[hybrid DFT (HSE06)] NiRu₃ (C2/m, No. 12): polycrystalline transverse sound velocity = 3.856 km s⁻¹, elastic-constant Debye temperature T_D = 547.8 K
[HSE06+D3(BJ)] hexagonal W₂N₃: atomic volume = 10.7 Å³ per atom
[DFT-LDA] ZrNbCr₄ (F4̄3m, No. 216): atomic volume = 13.7 Å³ per atom
[DFT (PBEsol)] Cd₂AuZn₃ (R3̄m, No. 166): wavenumber of the lowest-lying optical phonon at the Brillouin zone centre (negative if imaginary) = 17.27 cm^-1, ab-plane electron-phonon resistivity at 300 K = 17.99 μΩ·cm, phonon contribution to the c-axis resistivity at 300 K = 21.85 μΩ·cm, e-ph coupling constant = 0.711, electronic mean free path ℓ at 300 K = 8.169 nm
[LAK] ScTa₂Ru₃ (P4/mmm, No. 123): atomic volume = 16.6 Å³ per atom
[evGW@r2SCAN] TiIrCdAl (F4̄3m, No. 216): computed VBM–CBM gap = 0.64 eV
[HISS] orthorhombic RuB₂, +2.25% shear strain between [001] and [100]: computed VBM–CBM gap = 0.00 eV; vs measured: unstrained RuB2 (Pmmn): band gap 0 eV (a metal, no gap)
[r2SCAN+D3(BJ)] SrBi₂O₄ (C2/m, No. 12), -2% uniaxial strain along [001]: unit cell dimension a = 19.34 angstrom, cell parameter along the b axis = 4.337 angstrom, lattice parameter c = 5.916 angstrom, theoretical density = 7.635 g/cc, average nearest-neighbour interatomic distance = 2.125 angstrom, d_min(Bi–first shell) = 2.011 angstrom; vs measured: SrBi2O4 (C2/m): a = 19.301, b = 4.356, c = 6.105 Å (X-ray powder diffraction, on the paper's own axes); unstrained SrBi2O4 (C2/m): density 7.392 g/cm³ (from XRD lattice parameters)
[DFT (PBEsol)] YPt2Pd (Cmmm): computed VBM–CBM gap = 0.00 eV
[DFT-LDA] Ag₃BiSe₄ (I4̄2m, No. 121): DOS within ~0.2 eV of E_F = 0.527 states/eV per atom
[SevenNet-l3i5 (machine-learned potential)] AuGaSeS (C2): atomic volume = 26.3 Å³ per atom
[DFT (PBEsol)] ordered Ga₀.₅Al₀.₅Sb (R3m, No. 160): theoretical density = 4.820 g/cc, average nearest-neighbour interatomic distance = 2.587 angstrom, unit cell dimension a = 4.351 angstrom, lattice parameter c = 21.45 angstrom, mean distance d_avg of the 4 nearest atoms from the Sb site = 2.712 angstrom
[DFT (PBEsol)] KCd₂InTeSe₃ (Cm, No. 8) (remark: doubtful: the cell and its end members may not have kept one structure): mixing energy relative to KCd₂InSe₄ and KCd₂InTe₄ in the I4̄2m structure = -5.404 meV/atom
[PET-OMat-S+D3(BJ) (machine-learned potential)] Cs2Na2HgAs2 (R-3m): wavenumber of the lowest-lying optical phonon at the Brillouin zone centre (negative if imaginary) = 26.26 cm^-1
[MS-PBEl] cubic BaSnO₃: atomic volume = 14.4 Å³ per atom; vs measured: volume 13.87 Å³/atom (diffraction)
[DFT (PBEsol)] KMnTe₂ (I4̄m2, No. 119): atomic volume = 31.3 Å³ per atom
[DFT (PBEsol)] Pt5Al3 (Cmmm): DOS within ~0.2 eV of E_F = 0.310 states/eV per atom, isotropic shear modulus μ (Hill approximation) = 82.92 GPa, modulus of elasticity (Hill average) = 221.8 GPa, Poisson's ratio (Voigt–Reuss–Hill average) = 0.337, isotropic aggregate V_P = 4.711 km s⁻¹, polycrystalline transverse sound velocity = 2.334 km s⁻¹
[DFT (r2SCAN)] ordered Zr₁.₅Ti₀.₅BiSb (P3m1, No. 156): DOS within ~0.2 eV of E_F = 0.435 states/eV per atom
[DFT-LDA] ordered AgBSe₀.₅Te₁.₅ (C2, No. 5), +3% biaxial strain in the (001) plane: E(ε) − E(0) = 9.699 meV/atom, ⟨σ_∥⟩ (tension positive) = 2.193 GPa
[hybrid DFT (HSE06)] Sc2AuIn (P4/mmm), at 0.5 GPa: computed VBM–CBM gap = 0.00 eV
[AM05] MgPb₃Ga₄O₁₀ (P1, No. 1): computed minimum direct band gap = 2.909 eV
[HSE06+BSE] Li2O (Fm-3m), +1% uniaxial strain along [001], other dimensions held: E_b^exc of the direct-exciton ground state = 0.958 eV, lowest dipole-allowed exciton energy = 6.027 eV, RI at 589 nm (incl. excitons) = 1.831; vs measured: unstrained Li2O (Fm-3m): refractive index 1.644 (at 589.3 nm, 293 K)
[rMS-RPBEl] ordered Y₃Al₀.₅Ga₀.₅Se₂ (C2/m, No. 12) (remark: doubtful: it includes the strain energy of another functional's geometry): ΔE_f = -1.38 eV per atom
[DFT (PBEsol)] Al₃BN₄ (P4̄3m, No. 215), +1% biaxial strain in the (110) plane, other dimensions held (remark: without LO-TO splitting): ω_max(Γ) = 747 cm^-1
[DFT (r2SCAN)] CsScGeBr₆ (P312, No. 149), at 1 GPa: wavenumber of the lowest-lying optical phonon at the Brillouin zone centre (negative if imaginary) = 12.58 cm^-1, average ε_∞ = 3.546, orientationally averaged refractive index in the long-wavelength limit = 1.883
[DFT (PBEsol)] HfCu₂Zn (P4/mmm, No. 123): bulk elastic modulus = 132 GPa
[PET-OMat-S+D3(BJ) (machine-learned potential)] LaYCu₂S₄ (P3̄m1, No. 164), +1.5% biaxial strain in the (11-20) plane, other dimensions held: E(ε) − E(0) = 5.785 meV/atom, ⟨σ_∥⟩ (tension positive) = 2.248 GPa
[DFT (r2SCAN)] Sc₂S₃ (Immm, No. 71), on the lattice of Sc2Se3 (remark: without LO-TO splitting): ω_max(Γ) = 300 cm^-1
[HSEsol] ordered Mg₀.₅Hg₀.₅SnP₂ (I4̄, No. 82): atomic volume = 24.5 Å³ per atom
[PET-OMat-S (machine-learned potential)] beta-Mg2P2O7 (C2/m): atomic volume = 11.0 Å³ per atom; vs measured: volume 10.69 Å³/atom (diffraction)
[DFT (r2SCAN)] CrPdFeNi₃ (R3m, No. 160) (remark: not the ground state): DOS within ~0.4 eV of E_F = 1.167 states/eV per atom, spin polarization P close to the Fermi level = -10.51 %, largest normal-mode wavenumber at the simulation cell's Brillouin-zone center = 381.8 cm^-1, maximum atom-resolved spin moment = 3.423 μB, mixing energy relative to CrPdNi₄ and CrPdFe₄ in the F4̄3m structure = -61.47 meV/atom
[GFN1-xTB (tight binding)] ordered Ge₁.₅Si₁.₅C (Pmm2, No. 25), at 3 GPa: atomic volume = 16.7 Å³ per atom